Simulation summary

rSCAN run on ordered Hf₁.₅Ti₀.₅N (space group Amm2) finished: density of states within about 0.2 eV of the Fermi level = 0.418 states/eV per atom
DFT-PBEsol run on Ba₃V₂O₈ (space group R3̄m), -1% biaxial strain in the (0001) plane finished: hole mass (harmonic mean over directions) = 2.165 m_e, energy relative to the unstrained cell = 1.465 meV/atom, mean in-plane stress, positive in tension = -1.297 GPa
DFT-HSE06 run on AlPd₆Te (space group P4/mmm) finished: density of states within about 0.2 eV of the Fermi level = 0.300 states/eV per atom, shear modulus (Hill average) = 48.31 GPa, Young's modulus (Hill average) = 131.6 GPa, elastic constant C11 = 212.9 GPa, elastic constant C12 = 137.0 GPa, elastic constant C13 = 132.5 GPa
TPSSh run on AuIn₃As₂S₂ (space group P4̄m2), on the lattice of AgIn3As2S2 (remark: doubtful: the run may have ended in a false, metastable or unconverged electronic or spin state) finished: calculated smallest direct gap = 0.290 eV
DFT-PBEsol run on K₂SCl₄I₂ (space group I4/mmm) finished: energy of formation = -0.95 eV per atom
DFT-PBEsol run on CaSiF6 (space group R-3), -2% uniaxial strain along [0001] finished: onset of strong absorption (10 per μm) = 8.871 eV, reflectance at 589 nm = 2.735 %, refractive index at 589 nm = 1.396, extinction coefficient at 589 nm = 0.000, refractive index at 193 nm = 1.482, extinction coefficient at 193 nm = 0.000
DFT-r2SCAN run on SrLa₃Mg₄ (space group I4/mmm) finished: energy of formation = -0.09 eV per atom
rev-vdW-DF2 run on CaSbTe3 (space group R-3) finished: mean electron mass = 0.60 electron masses
DFT-HSE06 run on Ba3Sc2Bi4 (space group C2/m), +1.5% biaxial strain in the (100) plane, other dimensions held finished: calculated band gap = 0.82 eV
PET-OMat-S (machine-learned potential) run on Sc₅BiSe₄ (space group Immm) finished: volume = 22.0 Å³ per atom
DFT-HSE06 run on rhombohedral BaBiO₃ (space group R3̄), -3% uniaxial strain along [0001] finished: mean transverse strain = 0.806 %
vdW-DF-cx run on PdSe2 (space group Pa-3), at 15 GPa finished: volume = 17.5 Å³ per atom [lab value: PdSe2 (Pbca) at ambient pressure: volume = 21.20 Å³/atom (diffraction)]
PET-OMat-S (machine-learned potential) run on YbNi₂O₄ (space group C2/m) finished: volume = 12.1 Å³ per atom
TPSS run on Ge2H6O2S (space group Cmcm), -2.25% uniaxial strain along [010] (remark: doubtful) finished: hole mass (harmonic mean over directions) = 1.604 m_e
DFT-HSE06 run on Ca₄ZnO₅ (space group I4), +1.5% biaxial strain in the (001) plane finished: strain normal to the (001) plane = -1.017 %
r²SCAN+D3(BJ) run on CS₂ (space group P4₂/mnm) finished: volume = 26.9 Å³ per atom
MACE-MPA-0 (machine-learned potential) run on Zr₄AsSe₅ (space group C2/m) finished: shear modulus (Hill average) = 35.66 GPa, Young's modulus (Hill average) = 86.76 GPa, Poisson's ratio (Hill average) = 0.216, longitudinal speed of sound in a polycrystal = 4.131 km/s, transverse speed of sound in a polycrystal = 2.485 km/s, elastic Debye temperature = 283.7 K
DFT-HSE06 run on TiIn (space group P4/mmm) finished: calculated band gap = 0.00 eV
DFT-r2SCAN run on Cs2CoH4 (space group I4/mmm) finished: net moment = 0.14 μB per atom
DFT-PBEsol run on NdNi₄Cu (space group Cmmm) finished: volume = 13.5 Å³ per atom
mTASK run on C₅N₄ (space group R3c), +3% biaxial strain in the (11-20) plane (remark: doubtful) finished: hole mass (harmonic mean over directions) = 4.120 m_e
PBEsol+SOC run on UCo₂Si₂ (space group P4/nmm) finished: net moment = 0.03 μB per atom
PET-OMat-S (machine-learned potential) run on Mo₃Pt₅ (space group Pmm2) finished: volume = 15.5 Å³ per atom
PET-OMAD-S+D3(BJ) (machine-learned potential) run on C₂HgN₂Se₂ (space group P2₁/c), -1% uniaxial strain along [010] finished: volume = 19.3 Å³ per atom